* InGaTe3, 2D sheet: DFT-LDA (remark: doubtful) E_vac − E_VBM 5.42 eV
* SnGeSi4 (Imm2, #44): HSE06 hybrid DFT calculated minimum direct band gap 0.943 eV
* La2YAlO6 (P3m1, #156): GGA-PBE cell volume per atom 14.1 Å3/atom
* C, 2D sheet, +4.8% in-plane uniaxial strain perpendicular to the shortest lattice vector, other dimensions fixed: SCC-DFTB+LJ (tight binding) total energy per atom referenced to zero strain 74.93 meV atom⁻¹, σ2D (uniaxial, tensile positive) 17.97 N/m
* 1T-SnSe2 (P-3m1, #164): DFT-LDA cell volume per atom 24.4 Å3/atom; vs experimental value: volume 25.74 Å³/atom (diffraction)
* Cu2SeTe (P-6m2, #187), uniaxial strain ε = +1.6% along [0001]: PET-OMAD-S (machine-learned potential) (remark: without LO-TO splitting) highest optical phonon frequency at Γ 177 cm-1
* Ba2TiSnO6 (P4/mmm), +0.8% biaxial strain in the (001) plane: PET-MAD-S 1.6+D3(BJ) (machine-learned potential) cell volume per atom 13.5 Å3/atom
* V2O5 (P-1): LDA+U calculated E_gap 2.05 eV; vs experimental value: V2O5 (Pmmn): band gap 2.4 eV
* MgSO (R3m, #160), +1.6% biaxial strain parallel to (0001), zero out-of-plane strain: GGA-PBEsol mean nearest-neighbor separation 1.896 Å, shortest center-to-vertex distance in the O coordination polyhedron 1.720 Å, distance from oxygen to the furthest atom in its first coordination sphere 1.720 Å
* In2CoNiBi2 (R3m, #160), uniaxial strain ε = +1.5% along [0001]: GGA-PBEsol unit-cell parameter a 4.404 Å, unit-cell edge length c 22.56 Å, volumetric mass density 10.06 g/cm3, mean nearest-neighbor separation 2.671 Å, shortest center-to-vertex distance in the Ni coordination polyhedron 2.669 Å, distance from nickel to the furthest atom in its first coordination sphere 2.997 Å
* VIr2NiSi4 (P4/mmm, #123): PW91 (remark: doubtful: it includes the strain energy of another functional's geometry) enthalpy of formation -0.28 eV/atom
* WMoTe4, 2D sheet, ε_biax = +2% in plane: GGA-PBEsol lowest optical phonon frequency at Γ (imaginary shown as negative) 70.17 cm-1
* GeSi2N4 (R3m, #160), uniaxial strain ε = -3% along [0001]: PET-OMat-S (machine-learned potential) cell volume per atom 8.8 Å3/atom
* Cs2RbBiF6 (Fm-3m, #225), +1.6% isotropic strain within the (001) plane: PBE0@PBE calculated minimum direct band gap 7.032 eV
* Tl2LiInCl6 (P-3m1, #164), external pressure of 6 GPa: GGA-PBE unit-cell parameter a 6.688 Å, unit-cell edge length c 5.787 Å, volumetric mass density 5.505 g/cm3, mean nearest-neighbor separation 2.635 Å, shortest center-to-vertex distance in the In coordination polyhedron 2.487 Å, distance from indium to the furthest atom in its first coordination sphere 2.487 Å
* La2NiSnO6 (P21/c): r2SCANh calculated E_gap 3.95 eV
* Ta3CrO8 (Immm): GGA-PBE density of electronic states g(E) within roughly 0.4 eV on either side of the Fermi level 0.335 states/eV per atom, spin polarization P close to the Fermi level -32.17 %, maximum spin magnetic moment on a single atom 2.693 μB
* Li3NbO8 (I-42m): GGA-PBEsol volumetric mass density 3.196 g/cm3, mean nearest-neighbor separation 1.674 Å, unit-cell parameter a 5.598 Å, mean first-shell distance at the Li site 2.536 Å
* In4Se3 (Pnnm, #58): GGA-PBEsol cell volume per atom 27.0 Å3/atom
* anatase HfO2 (I41/amd): DFT-LDA cell volume per atom 13.6 Å3/atom; vs experimental value: HfO2 (P21/c): volume 11.53 Å³/atom (diffraction)
* BeZn2S2Se (P3m1): WC calculated minimum direct band gap 1.820 eV
* gahnite (ZnAl2O4), uniaxial strain ε = -2.4% along [001]: GGA-PBE volumetric mass density 4.487 g/cm3, mean nearest-neighbor separation 1.919 Å, shortest center-to-vertex distance in the Zn coordination polyhedron 1.970 Å, distance from zinc to the furthest atom in its first coordination sphere 1.970 Å, average transverse strain 0.859 %; vs experimental value: unstrained ZnAl2O4 (Fd-3m): density 4.58 g/cm³ (293 K)
* HfVO4 (P2_1, #4), +1% isotropic strain within the (010) plane: GGA-PBE cell volume per atom 11.5 Å3/atom
* GaAl2PAs2 (P3m1, #156), uniaxial strain ε = +1.5% along [0001]: r2SCAN meta-GGA mh* (harmonic average over directions) 0.220 m_e, total energy per atom referenced to zero strain 2.241 meV atom⁻¹, σ_uniaxial (tensile > 0) 2.185 GPa
* Cd2SSe (R3m, #160): SevenNet-0 (machine-learned potential) bulk modulus K 47 GPa
* Au4PbSiP4 (Amm2, #38): r2SCAN+SOC (remark: doubtful: it includes the strain energy of another functional's geometry) enthalpy of formation -0.03 eV/atom
* Mn2CuZn (P4/mmm, #123): revTPSS (remark: not the ground state) net magnetic moment μ 1.83 μ_B/atom
* TiSiO4 (Cmmm, #65): PBEsol+U CBM effective mass 0.91 m_e
* Na2Bi2S3Te (Cm, #8), uniaxial strain ε = -0.8% along [100]: GGA-PBE distance from sulfur to the furthest atom in its first coordination sphere 3.237 Å, average transverse strain 0.162 %
* VPO5 (C2/c, #15): LAK CBM effective mass 1.05 m_e
* NaMgPO3 (Cmcm): r2SCAN meta-GGA volumetric mass density 2.741 g/cm3, mean nearest-neighbor separation 1.863 Å, unit-cell parameter a 5.392 Å, unit-cell edge length b 9.663 Å, unit-cell edge length c 5.874 Å, mean bond length between the P site and its 3 nearest neighbours 1.618 Å
* corundum-type In2O3 (R-3c, #167), uniaxial strain ε = +1.5% along [0001]: PET-OMat-S (machine-learned potential) cell volume per atom 13.4 Å3/atom; vs experimental value: unstrained In2O3 (R-3c): volume 12.61 Å³/atom (diffraction)